DFT results

1. aluminium monosulfide, Sn substituting for Al (SnAl) in a sheet, 1-in-18 replacement: r²SCAN (remark: doubtful) total spin magnetic moment of the cell 0.500 μB, highest spin moment of any atom 0.030 μB
2. VWSi₄(010) surface [Cmmm, No. 65], 3.9 Å slab: r²SCAN (remark: doubtful: it includes the strain energy of another functional's geometry) surface energy per unit area 2.42 J/m^2
3. BiGaCS [R3m, No. 160], atomically thin sheet, 1L: PBE+D4 (remark: doubtful) VBM depth below vacuum 6.24 eV
4. W₃Mo₂, (100)-oriented slab, ~13 Å thick ({211} of the parent cubic lattice), outermost W replaced by Ru: r2SCAN+rVV10 vacuum work function 4.66 eV
5. Ti8C5 [R-3m], Se substituting for C (site 3 of 3), 1 in 10: GGA-PBEsol substitution energy E_sub 0.24 eV
6. Ga₂SbBi(110) surface [I-42d, No. 122], 8.9 Å slab: GGA-PBEsol (remark: doubtful: it includes the strain energy of another functional's geometry) surface energy per unit area 0.47 J/m^2
7. HfTi₂NbO₈ [C222, No. 21]: SevenNet-0 (machine-learned potential) V/N 12.9 A^3/atom
8. quartz-type germanium(IV) oxide(0001) surface, 5.8 Å slab: DFT-LDA (remark: doubtful: it includes the strain energy of another functional's geometry) surface energy per unit area 1.82 J/m^2
9. rhombohedral indium(II) selenide, neutral In-site vacancy (VIn) (site 2 of 2), In-rich limit, 28-atom supercell: r2SCAN+rVV10 (remark: doubtful: it includes the strain energy of another functional's geometry) defect formation enthalpy ΔHf 2.69 eV
10. Cd5BeS3Se3 [P3m1], Cl substituting for S (site 1 of 3), 1 in 12: RPBE (remark: doubtful: it includes the strain energy of another functional's geometry) substitution energy E_sub 0.42 eV
11. stishovite (SiO2) [P42/mnm], neutral H interstitial, 24-atom cell: r²SCAN computed largest spacing between adjacent energy levels near the Fermi level 6.436 eV, computed energy separation between the highest filled and lowest empty states 0.000 eV [measured: undoped SiO2 (P42/mnm): optical gap = 8.75 eV (single crystal, 290 K, optical absorption threshold)]
12. MoSeTe [Pm], sheet, 2 layers: DFT-LDA (remark: doubtful) vacuum work function 4.98 eV
13. 1T-CrTe2 [P-3m1], sheet, 2 layers: optB88-vdW magnetic moment 0.83 μ_B/atom
14. rock-salt hafnium(III) nitride(001) surface [Fm-3m, No. 225], 13.6 Å slab: revPBE density of states N(E) averaged over approximately EF ± 0.2 eV 0.259 states/eV per atom
15. In2GaAlS6 [R3], neutral H interstitial, 30-atom cell: DFT-LDA computed largest spacing between adjacent energy levels near the Fermi level 0.857 eV, computed energy separation between the highest filled and lowest empty states 0.000 eV
16. W₂MoS₄Se₂ [Cm, No. 8], atomically thin sheet, 1L: rVV10 (remark: doubtful) E_vac − E_CBM 4.14 eV
17. SrN2 [I4/mmm], (110) surface, 13.6 Å film: DFT-LDA vacuum work function 1.54 eV
18. In₂PAs(11-20) surface [P3m1, No. 156], 4.2 Å slab: DFT-LDA computed min. direct gap 1.784 eV
19. Ce2TeI2 [R-3m], sheet, 1 layer: PBE+D3(BJ) magnetic moment 0.48 μ_B/atom
20. rock-salt sodium fluoride, Ag substituting for Na (AgNa), 1-in-16 replacement: GGA-PBE (remark: doubtful: it includes the strain energy of another functional's geometry) substitution energy E_sub 3.66 eV
21. Ge₂TeS, atomically thin sheet: DFT-LDA mixing enthalpy ΔH_mix with respect to GeTe and GeS in the same 2D structure 30.00 meV atom⁻¹
22. Pb₃SSeTe(11-20) surface [P3m1, No. 156], 10.9 Å slab: GGA-PBEsol VBM depth below vacuum 4.60 eV
23. Rb5Sr2Bi3 [I4/mmm], (100) surface, 5.9 Å film: MS2 (remark: doubtful: it includes the strain energy of another functional's geometry) surface energy per unit area 0.24 J/m^2
24. GeBiSbTe₄ [R3m, No. 160], atomically thin sheet, 1L: DFT-LDA (remark: doubtful) VBM depth below vacuum 4.80 eV